Simulation summary

DFT-PBEsol gives the (100) face of YSc$_{2}$InN$_{4}$ (I-4m2, tetragonal) (9.2 Å thick film) a VBM depth below vacuum of 3.76 eV.

As measured, the (001) surface of TiO2 (P42/mnm) has an ionisation energy of 7.57 eV (single crystal, (001) face, UPS work function plus XPS valence-band edge). DFT-PBEsol predicts that the (001) face of rutile (titania) (7.4 Å thick film) has a VBM depth below vacuum of 5.71 eV.

DFT (LDA) gives the (010) face of CdHgZnTe$_{3}$ (Imm2, orthorhombic) (9.2 Å thick film) a VBM depth below vacuum of 5.36 eV.

vdW-DF2 predicts that a sheet of CrBr3 has a VBM depth below vacuum of 6.30 eV.

HSE06@PBE gives a two-dimensional crystal of NbOBrI (C2, monoclinic) (thickness of 2 layers) a VBM depth below vacuum of 5.80 eV.

TPSS gives a (001) slab of ordered Hf$_{0.5}$Ti$_{0.5}$O$_{2}$ (around 7 Å in thickness, indices relative to the ordered structure's axes) a VBM depth below vacuum of 7.19 eV.

HSE06@PBE gives the (110) face of zinc orthogermanate (I-42d, tetragonal) (5.0 Å thick film) a VBM depth below vacuum of 9.35 eV.

PBE+D2 predicts that a two-dimensional crystal of alpha-gallium germanium telluride (1L nanosheet) has a VBM depth below vacuum of 5.01 eV.

DFT (LDA) predicts that the (11-20) surface of InBP2 (R3m) (7.4 Å film) has a VBM depth below vacuum of 5.22 eV.

In the lab, ZnSe (F-43m) shows an ionisation energy of 6.82 eV (vacuum-cleaved surface). HSE06@PBE gives the (10-10) surface of wurtzite ZnSe (P63mc) (7.0 Å film) a VBM depth below vacuum of 6.41 eV.

DFT-PBEsol gives a sheet of As2Se3 a VBM depth below vacuum of 5.13 eV.

LAK gives the (11-20) face of ordered CdSe$_{0.5}$Te$_{0.5}$ (P3m1, trigonal) (11.3 Å thick film) a VBM depth below vacuum of 5.72 eV.

DFT-PBEsol gives the (100) surface of BaFe2OS2 (Pmmn) (3.8 Å film) a VBM depth below vacuum of 4.23 eV.

DFT-PBEsol predicts that the (0001) face of CaMg$_{2}$Sb$_{2}$ (P-3m1, trigonal) (7.5 Å thick film) has a VBM depth below vacuum of 4.02 eV.

hybrid DFT (HSE06) predicts that the (11-20) face of AlBAs$_{2}$ (R3m, rhombohedral) (9.3 Å thick film) has a VBM depth below vacuum of 5.35 eV.

PBEsol+D3 gives the (11-20) face of ordered Mg$_{0.75}$Zn$_{0.25}$S (R-3m, rhombohedral) (9.1 Å thick film) a VBM depth below vacuum of 4.85 eV.